First-principles data

Hf3Zr2Fe2 (100) (C2/m), terminated by a half layer of Hf over Hf and Zr by r2SCAN -> work function φ 3.62 eV
K2Be(SeO4)2·2H2O (011) (P2_1/c), terminated by OH over O by r2SCAN -> vertical relaxation of surface hydrogen (negative towards the centre of the slab) -0.48 Å, vertical relaxation of surface oxygen (negative towards the centre of the slab) -0.16 Å
BiScS3 (P2_1/m), interstitial S (S_i) by HSE06 (remark: further charges may be stable) -> ε(2+/0) − Ev 0.59 eV, Ec − ε(2+/0) 1.22 eV, ε(0/2−) − Ev 1.39 eV, Ec − ε(0/2−) 0.42 eV
Zn2NiO4 (101) (Imma), terminated by Zn over 4 O by r2SCAN -> work function φ 6.82 eV
AgMg2AlSe4 (I-42m), Si substitutional on Al (Si_Al) by r2SCAN+rVV10 with HSE06 band edges -> number of unpaired electrons in the +1 charge state 0.00, number of unpaired electrons in the 0 charge state 1, number of unpaired electrons in the -1 charge state 0.00
Cr2As (P4/nmm) by r2SCAN -> cell volume per atom 15.6 Å³ per atom; vs experimental value: volume 13.64 Å³/atom (diffraction)
BiGaF6 (01-12) (R-3), terminated by F over 2 F by r2SCAN -> vertical relaxation of surface fluorine (negative towards the centre of the slab) -0.44 Å
ScInO3 (R-3), neutral Sc vacancy (V_Sc), Sc-rich by r2SCAN -> defect formation energy 14.06 eV